compound; symmetry; system; functional; remark; highest zone-center phonon frequency [cm⁻¹]; measured
rock-salt PbTe; Fm-3m; +3.6% uniaxial strain along [111]; DFT-PBEsol; without LO-TO splitting; 44; unstrained PbTe (rocksalt, Fm-3m): highest zone-centre phonon 25.81 cm⁻¹ (single crystal, 100 K, inelastic neutron scattering)
ordered AgAlS0.5Se1.5; C2; -; DFT (LDA); without LO-TO splitting; 430; -
Si5C; P3m1; on the lattice of Ge5C; DFT-HSE06; without LO-TO splitting; 686; -
PdAu2In; P4/mmm; -; DFT-PBEsol; without LO-TO splitting; 163; -
GaAl4N2P3; I-4m2; under biaxial strain of -2.4% in the (001) plane; DFT-r2SCAN; without LO-TO splitting; 642; -
Au4Si; I-42m; -; DFT-PBEsol; without LO-TO splitting; 329; -
Cs2Bi2O5; P1; uniaxial strain ε = -2.25% along [100]; DFT-r2SCAN; "doubtful: this method may have relaxed the cell to another structure than the given one; without LO-TO splitting"; 612; -
C5H3ClN2O2; P1; -; HSE06+D3(BJ); without LO-TO splitting; 3240; -
TlAsF6; R-3; +3% biaxial strain in the (11-20) plane; DFT-PBEsol; without LO-TO splitting; 649; -
ordered Cd0.4Zn0.6O; Cm; uniaxial strain ε = -2.4% along [100]; DFT-HSE06; without LO-TO splitting; 563; -
rhombohedral WS2; -; under biaxial strain of +1.5% in the (0001) plane; rev-vdW-DF2; without LO-TO splitting; 417; unstrained WS2 (P63/mmc): highest zone-centre phonon 438.3 cm⁻¹ (powder, 300 K, infrared reflectance)
TiF2; R3m; -; r2SCAN+D3(BJ); without LO-TO splitting; 585; -
Fe2Pt2Al; C2/m; -; DFT-PBEsol; without LO-TO splitting; 323; -
InAgZn; P-6m2; -; DFT-r2SCAN; without LO-TO splitting; 169; -
B3N2As; I-4m2; -; DFT-PBEsol; without LO-TO splitting; 989; -
CaIrRuGe2; I-4m2; -; DFT-r2SCAN; without LO-TO splitting; 275; -
Zn3Al; Cmmm; -; optPBE-vdW; without LO-TO splitting; 258; -
TaW3; Immm; +2% biaxial (001) strain at constant perpendicular cell length; DFT-PBEsol; without LO-TO splitting; 199; -
beta-Sn; -; under biaxial strain of +2% in the (110) plane; DFT-PBEsol; without LO-TO splitting; 128; unstrained Sn (β-Sn, I41/amd): highest zone-centre phonon 132.5 cm⁻¹ (Γ5 mode, neutron scattering)
Zr2CuH2; I4/mmm; at the lattice parameters of Zr2PdH2; DFT-r2SCAN; without LO-TO splitting; 1158; -
Pd2CuZn; P4mm; -; PET-MAD-S 1.6 (machine-learned potential); "doubtful: it relaxed to a cell whose proportions differ from the given one's by over 8%; without LO-TO splitting"; 208; -
ordered Ta0.5Nb0.5Ru2Pt; I4/mmm; -; DFT-PBEsol; without LO-TO splitting; 246; -
Ti4Fe; I4/m; under biaxial strain of +0.8% in the (001) plane; DFT-PBEsol; without LO-TO splitting; 277; -
Ac2O3; P-3m1; -; PET-OMat-S+D3(BJ) (machine-learned potential); without LO-TO splitting; 431; -
Sr2AuO4; I4/mmm; -; MACE-MPA-0 (machine-learned potential); without LO-TO splitting; 532; -
LaAgCdP2; P3m1; -; PET-OMat-S (machine-learned potential); without LO-TO splitting; 268; -
GaBAs2; P-4m2; at 6 GPa; DFT-r2SCAN; without LO-TO splitting; 646; -
SrAg2PbS4; I-42m; uniaxial strain ε = +1.5% along [100]; WC; without LO-TO splitting; 316; -
Pd8Te; I4/mmm; -; DFT-r2SCAN; without LO-TO splitting; 184; -
Fr2CsH3; I4/mmm; on the lattice of Fr2RbH3; DFT-r2SCAN; without LO-TO splitting; 618; -
LiTlInNbTe4; I222; -; PET-OMat-S (machine-learned potential); without LO-TO splitting; 265; -
Fe2Zn3; P-3m1; -; PET-OMat-S (machine-learned potential); without LO-TO splitting; 277; -